1. tetragonal ordered In0.5Al0.5As0.5Sb0.5 [P-4m2]: PBEsol+D3(BJ) (remark: without LO-TO splitting) highest phonon wavenumber at q = 0 (without LO–TO splitting) 346 cm⁻¹
2. trigonal ordered CdSe0.5Te0.5 [P3m1], under biaxial strain of -1.5% in the (0001) plane: bond-order (force field) (remark: without LO-TO splitting) highest phonon wavenumber at q = 0 (without LO–TO splitting) 219 cm⁻¹
3. monoclinic ordered Ga0.75Al0.25As [Cm]: GFN1-xTB (tight binding) (remark: without LO-TO splitting) highest phonon wavenumber at q = 0 (without LO–TO splitting) 323 cm⁻¹
4. hexagonal Sn2KAsBr2 [P-6m2], [0001], [11-20] shear strain component = +2.4%: GGA-PBEsol (remark: without LO-TO splitting) highest phonon wavenumber at q = 0 (without LO–TO splitting) 162 cm⁻¹
5. WS2 [P63/mmc]: r²SCAN+D3(BJ)-ATM (remark: without LO-TO splitting) highest phonon wavenumber at q = 0 (without LO–TO splitting) 443 cm⁻¹; vs experiment: highest zone-centre phonon = 438 cm⁻¹ (at 300 K, by infrared reflectance, on a pressed pellet)
6. monoclinic Hf2Ti3C2N3 [Cm]: SevenNet-0 (machine-learned potential) (remark: without LO-TO splitting) highest phonon wavenumber at q = 0 (without LO–TO splitting) 665 cm⁻¹
7. orthorhombic ordered Ga1.5Al0.5NSb [Pmm2]: PET-OMAD-S (machine-learned potential) (remark: without LO-TO splitting) highest phonon wavenumber at q = 0 (without LO–TO splitting) 698 cm⁻¹
8. trigonal FeMgTe2 [P3m1]: PET-OMat-S (machine-learned potential) (remark: without LO-TO splitting) highest phonon wavenumber at q = 0 (without LO–TO splitting) 268 cm⁻¹
9. monoclinic Ge3C [Cm]: PET-MAD-S 1.6 (machine-learned potential) (remark: without LO-TO splitting) highest phonon wavenumber at q = 0 (without LO–TO splitting) 609 cm⁻¹
10. rhombohedral Sr2BN2I [R-3m]: GGA-PBE (remark: without LO-TO splitting) highest phonon wavenumber at q = 0 (without LO–TO splitting) 1722 cm⁻¹
11. monoclinic Pt2Co4RhPd [P2/m]: MACE-MPA-0 (machine-learned potential) (remark: without LO-TO splitting) highest phonon wavenumber at q = 0 (without LO–TO splitting) 226 cm⁻¹
12. cubic RuSi2 [Fm-3m]: GGA-PBE (remark: without LO-TO splitting) highest phonon wavenumber at q = 0 (without LO–TO splitting) 251 cm⁻¹
13. zinc-blende InP [F-43m], -1.2% biaxial strain in the (001) plane: GFN1-xTB (tight binding) (remark: without LO-TO splitting) highest phonon wavenumber at q = 0 (without LO–TO splitting) 340 cm⁻¹; vs experiment: unstrained InP (zinc blende, F-43m): highest zone-centre phonon = 302 cm⁻¹ (confocal micro-Raman)
14. GeSnO4 [P-4m2]: PET-OMAD-S (machine-learned potential) (remark: without LO-TO splitting) highest phonon wavenumber at q = 0 (without LO–TO splitting) 770 cm⁻¹
15. ThTe3, sheet: GGA-PBEsol (remark: without LO-TO splitting) highest phonon wavenumber at q = 0 (without LO–TO splitting) 177 cm⁻¹
16. InAlP2 [P-4m2]: GGA-PBE (remark: without LO-TO splitting) highest phonon wavenumber at q = 0 (without LO–TO splitting) 399 cm⁻¹
17. cubic AgZr3 [Pm-3m], under biaxial strain of -1% in the (001) plane: AM05 (remark: without LO-TO splitting) highest phonon wavenumber at q = 0 (without LO–TO splitting) 203 cm⁻¹
18. orthorhombic scandium niobate [Cmmm], uniaxially strained by +1.5% along [100]: GGA-PBE (remark: without LO-TO splitting) highest phonon wavenumber at q = 0 (without LO–TO splitting) 754 cm⁻¹
19. WSSe, two-dimensional (2D) nanosheet, biaxial in-plane strain ε = +1%: GGA-PBE (remark: without LO-TO splitting) highest phonon wavenumber at q = 0 (without LO–TO splitting) 398 cm⁻¹
20. orthorhombic ordered Ge0.5Si0.5O2 [Cmmm], [001], [010] shear strain component = +4.5%: r²SCAN (remark: without LO-TO splitting) highest phonon wavenumber at q = 0 (without LO–TO splitting) 908 cm⁻¹
21. tetragonal SnInAg6 [P4/mmm]: MACE-MPA-0 (machine-learned potential) (remark: without LO-TO splitting) highest phonon wavenumber at q = 0 (without LO–TO splitting) 126 cm⁻¹
22. AlB2-type vanadium diboride [P6/mmm], uniaxially strained by +0.8% along [1-100]: GGA-PBEsol (remark: without LO-TO splitting) highest phonon wavenumber at q = 0 (without LO–TO splitting) 935 cm⁻¹
23. wurtzite SiGe [P63mc], +1% biaxial strain in the (0001) plane: PET-OMat-S (machine-learned potential) (remark: without LO-TO splitting) highest phonon wavenumber at q = 0 (without LO–TO splitting) 390 cm⁻¹; vs experiment: Si0.5Ge0.5 (diamond-type random alloy, Fd-3m): highest zone-centre phonon = 490 cm⁻¹ (film, 300 K, Raman scattering)
24. GeHf2O6 [C222]: GGA-PBE (remark: without LO-TO splitting) highest phonon wavenumber at q = 0 (without LO–TO splitting) 958 cm⁻¹
25. YScSi [I4/mmm]: GGA-PBE (remark: without LO-TO splitting) highest phonon wavenumber at q = 0 (without LO–TO splitting) 272 cm⁻¹
26. monoclinic ordered Ge0.75Si0.25 [C2/m], under biaxial strain of +0.8% in the (100) plane: PET-OMAD-S (machine-learned potential) (remark: without LO-TO splitting) highest phonon wavenumber at q = 0 (without LO–TO splitting) 437 cm⁻¹
27. C [Fd-3m], +3.6% biaxial strain in the (001) plane: vdW-DF-cx (remark: without LO-TO splitting) highest phonon wavenumber at q = 0 (without LO–TO splitting) 1240 cm⁻¹; vs experiment: unstrained C (diamond, Fd-3m): highest zone-centre phonon = 1332 cm⁻¹ (single crystal, Raman)
28. tetragonal AgLuOS [I-4m2]: SevenNet-0 (machine-learned potential) (remark: without LO-TO splitting) highest phonon wavenumber at q = 0 (without LO–TO splitting) 377 cm⁻¹
29. wurtzite cadmium selenide, [0001] axis strained by +2%, remaining dimensions unchanged: PET-OMat-S (machine-learned potential) (remark: without LO-TO splitting) highest phonon wavenumber at q = 0 (without LO–TO splitting) 166 cm⁻¹
30. Cd4Hg3SeTe6 [R3m]: PET-MAD-S 1.6 (machine-learned potential) (remark: without LO-TO splitting) highest phonon wavenumber at q = 0 (without LO–TO splitting) 175 cm⁻¹
31. hexagonal ReZrB4 [P-6m2]: SevenNet-l3i5 (machine-learned potential) (remark: without LO-TO splitting) highest phonon wavenumber at q = 0 (without LO–TO splitting) 964 cm⁻¹
32. lime (calcia): PBE+D3(BJ) (remark: without LO-TO splitting) highest phonon wavenumber at q = 0 (without LO–TO splitting) 287 cm⁻¹; vs experiment: highest zone-centre phonon = 295 cm⁻¹ (infrared dielectric response)